Simulation summary

We ran HSE06 hybrid DFT on Hf2TiS6 (space group P-31m, trigonal) and found that its theoretical minimum direct band gap is 2.039 eV.
When the (0 1 0) ZnCa2NAs surface (space group P21/m, monoclinic) (3.8 Å thin film) is calculated with HSE06 hybrid DFT, the theoretical minimum direct band gap is 1.092 eV.
We ran HSE06 hybrid DFT on the (100) surface of La2SbTe3 (space group P4/nmm) (8.8 Å film) and found that its theoretical minimum direct band gap is 0.630 eV.
When the (11-20) surface of CaSnTeO6 (space group P312) (10.6 Å film) is calculated with HISS, the theoretical minimum direct band gap is 4.131 eV.
When CdPb4S5 (space group Immm, orthorhombic) is calculated with HSE06 hybrid DFT, the theoretical minimum direct band gap is 1.249 eV.
We ran HSE06 hybrid DFT on the (1 0 0) GaCd2AgO4 surface (space group I-42m, tetragonal) (10.2 Å thin film) and found that its theoretical minimum direct band gap is 1.588 eV.
When Bi2SeO6 (space group Ccce, orthorhombic) is calculated with DFT (PBEsol), the theoretical minimum direct band gap is 2.176 eV.
We ran HSE12 on a sheet of NaAlP2Se6 (space group C2) (1 layer) (remark: doubtful: differences from other cells or methods may come from unequal k-meshes, smearings or other settings) and found that its theoretical minimum direct band gap is 3.601 eV.
We ran HSE06 hybrid DFT on the (0 0 1) GeSi5 surface (space group P2/c, monoclinic) (slab thickness 4.1 Å, H-passivated) and found that its theoretical minimum direct band gap is 3.900 eV.
When the (0 1 0) GaBiSe3 surface (space group P21/m, monoclinic) (11.7 Å thin film) is calculated with HSE06 hybrid DFT (remark: doubtful: the cells may differ in a second way, such as a distortion that only some of them made, so their differences needn't come from the stated change), the theoretical minimum direct band gap is 2.057 eV.
When the (1 0 0) AlCsSe2 surface (space group C2/c, monoclinic) (10.6 Å thin film) is calculated with HSE06 hybrid DFT, the theoretical minimum direct band gap is 3.084 eV.
Measurements on bulk GeO2 (rutile, P42/mnm) find a band gap of 4.68 eV (10 K, optical absorption). When the (1 0 0) alpha-cristobalite GeO2 surface (space group P41212, tetragonal) (5.0 Å thin film) is calculated with TM, the theoretical minimum direct band gap is 3.880 eV.
When the (1 0 0) InZnNO surface (space group Pca21, orthorhombic) (8.8 Å thin film) is calculated with SOGGA, the theoretical minimum direct band gap is 0.573 eV.
When the (0 1 0) Hg5BeTe6 surface (space group Cm, monoclinic) (13.5 Å thin film) is calculated with DFT-LDA, the theoretical minimum direct band gap is 0.496 eV.
We ran HSE06 hybrid DFT on the (10-10) SnGe surface (space group P63mc, hexagonal) (slab thickness 11.2 Å, H-passivated) and found that its theoretical minimum direct band gap is 0.935 eV.
When bulk CrBaO4 (Pnma) is measured, the optical gap is 2.63 eV (at an unstated temperature). We ran HSEsol on the (1 0 0) barite-type CrBaO4 surface (13.5 Å thin film) and found that its theoretical minimum direct band gap is 4.062 eV.
We ran HSE06 hybrid DFT on the (11-20) HgGe2S2 surface (space group R-3m, rhombohedral) (5.4 Å thin film) and found that its theoretical minimum direct band gap is 1.731 eV.
We ran HSE12 on SnHfS4 (space group P21/m, monoclinic) and found that its theoretical minimum direct band gap is 2.711 eV.
When a sheet of Ga6Te4SeS (space group Cm) (1 layer) is calculated with rVV10, the theoretical minimum direct band gap is 1.363 eV.
When Ga2In2PSb3 (space group P3m1, trigonal) is calculated with HISS+SOC (remark: doubtful: the gap is so narrow that the bands may be crossed or inverted), the theoretical minimum direct band gap is 0.056 eV.
When the (11-20) CsO3Cl surface (space group R3m, rhombohedral) (6.3 Å thin film) is calculated with HSE06@PBE, the theoretical minimum direct band gap is 6.787 eV.
We ran HISS on the (0 0 1) Ca2PN3 surface (space group Cmce, orthorhombic) (11.2 Å thin film) and found that its theoretical minimum direct band gap is 3.931 eV.
We ran HSE06 hybrid DFT on the (0 1 0) Pb5SSe2Te2 surface (space group Imm2, orthorhombic) (9.3 Å thin film) and found that its theoretical minimum direct band gap is 1.166 eV.
We ran HSE06 hybrid DFT on RbKCdO2 (space group I4mm) and found that its theoretical minimum direct band gap is 2.992 eV.
Measurements on In2S3 (β, I41/amd) find a smallest direct gap of 2.03 eV (300 K, optical). We ran HSEsol on In2S3 (space group Cmc21, orthorhombic) and found that its theoretical minimum direct band gap is 2.334 eV and its harmonic mean of the directional hole effective masses is 0.811 m_0.
When PtCaH4 (space group Immm, orthorhombic) is calculated with HISS+SOC, the theoretical minimum direct band gap is 2.680 eV.
Measurements on bulk In2O3 (cubic, Ia-3) find a band gap of 2.8 eV. We ran HSE06 hybrid DFT on the (0001) corundum-type In2O3 surface (space group R-3c, rhombohedral) (4.9 Å thin film) and found that its theoretical minimum direct band gap is 2.560 eV.
We ran HSEsol on a thin film exposing the (100) face of Tl2HSBr (approximately 12 Å thick, indexed in the unit cell of the ordered structure) and found that its theoretical minimum direct band gap is 2.731 eV.
When ScRbO2 (space group I-42d, tetragonal) is calculated with DFT (PBEsol), the theoretical minimum direct band gap is 3.592 eV.
We ran sX-LDA on the (1 1 1) PdRb2F6 surface (space group Fm-3m, cubic) (4.9 Å thin film) and found that its theoretical minimum direct band gap is 5.336 eV.
When InRuSc (space group I4mm, tetragonal) is calculated with HISS, the theoretical minimum direct band gap is 1.424 eV.
When the (1 1 0) ZrBaF6 surface (space group Cmme, orthorhombic) (6.3 Å thin film) is calculated with HSE03, the theoretical minimum direct band gap is 8.226 eV.